hexagonal SnTe$_{2}$ in P6$_{3}$/mmc, no. 194
functional: r²SCAN+rVV10
volume: 31.0 Å^3/atom

orthorhombic V$_{2}$WSi$_{6}$ in C222, no. 21
functional: HSE06
Debye temperature from elastic constants: 729.7 K

hexagonal Ti$_{4}$InN$_{2}$S in P$\bar{6}$m2, no. 187
functional: PBEsol
K$_{0}$: 170 GPa

trigonal Li$_{7}$Ni$_{2}$ in P$\bar{3}$1m, no. 162
functional: MACE-MPA-0 (machine-learned potential)
volume: 14.8 Å^3/atom

rhombohedral CuNi$_{2}$IO$_{6}$ in R3, no. 146
functional: CHGNet 0.3.0 (machine-learned potential)
volume: 11.0 Å^3/atom

monoclinic Au$_{8}$Mg$_{3}$ in C2/m, no. 12
functional: r²SCAN
K$_{0}$: 123 GPa

tetragonal CoPd$_{4}$ in I4/m, no. 87, FM
functional: r²SCAN
DOS within ~0.4 eV of E$_{F}$: 0.932 states/eV per atom
spin polarisation of the electronic states near the Fermi level: -44.78 %
maximum local spin moment: 2.298 Bohr magnetons

tetragonal Sc$_{2}$Pt$_{8}$As in P4/mmm, no. 123
functional: r²SCAN
volume: 16.1 Å^3/atom

tetragonal Ag$_{4}$Hg$_{5}$Al in P4/mmm, no. 123
functional: PBEsol
volume: 19.0 Å^3/atom

rhombohedral CH$_{6}$BF$_{4}$N$_{3}$ in R3m, no. 160, at a pressure of 3 GPa
functional: HISS
computed bandgap energy: 8.20 eV
expt.: CH6BF4N3 (R3m) at ambient pressure: optical gap = 6.42 eV (UV transmission cut-off edge)

orthorhombic CO$_{2}$ in Pbcn, no. 60, at a pressure of 1.5 GPa
functional: LDA
volume: 11.6 Å^3/atom
expt.: CO2 (Pa-3) at ambient pressure: volume = 14.82 Å³/atom (150 K, diffraction)

monoclinic Ag$_{2}$InSeS$_{2}$ in Cc, no. 9, (001) in-plane biaxial strain of +3%, no out-of-plane cell relaxation
functional: r²SCAN
strain energy: 16.42 meV/atom
average of the two in-plane principal stresses (tension taken as positive): 3.336 GPa

cubic HfSiO$_{4}$ in F$\bar{4}$3m, no. 216, +1.2% axial strain in the [110] direction
functional: AM05
strain energy: 0.668 meV/atom
σ (uniaxial, tension positive): 0.775 GPa

trigonal Au$_{3}$Ag$_{4}$Zn$_{2}$In$_{3}$ in P3m1, no. 156
functional: r²SCAN
crystal density: 11.13 g/cm^3
mean nearest-neighbor separation: 2.842 Å
a-axis lattice constant: 3.075 Å
lattice constant c: 27.27 Å
Zn-site bond length averaged over the 12 nearest neighbours: 2.945 Å

hexagonal In$_{2}$TeSe in P$\bar{6}$m2, no. 187, P$\bar{6}$m2 chemical order, 0% hetero-pairs
functional: HSE06+D3
relative energy vs. the P$\bar{6}$m2 ordering with 33% heteroatomic pairs: 0.021 meV/atom

tetragonal Ti$_{2}$MoIr$_{2}$CoAl$_{2}$ in P$\bar{4}$m2, no. 115
functional: PBEsol
stiffness matrix element C13: 179.8 GPa
stiffness matrix element C33: 298.6 GPa
stiffness matrix element C44: 116.7 GPa
maximum local spin moment: 0.481 Bohr magnetons
Poisson's ratio (Voigt–Reuss–Hill average): 0.317
longitudinal wave speed c$_{L}$ in a polycrystal: 5.727 km s⁻¹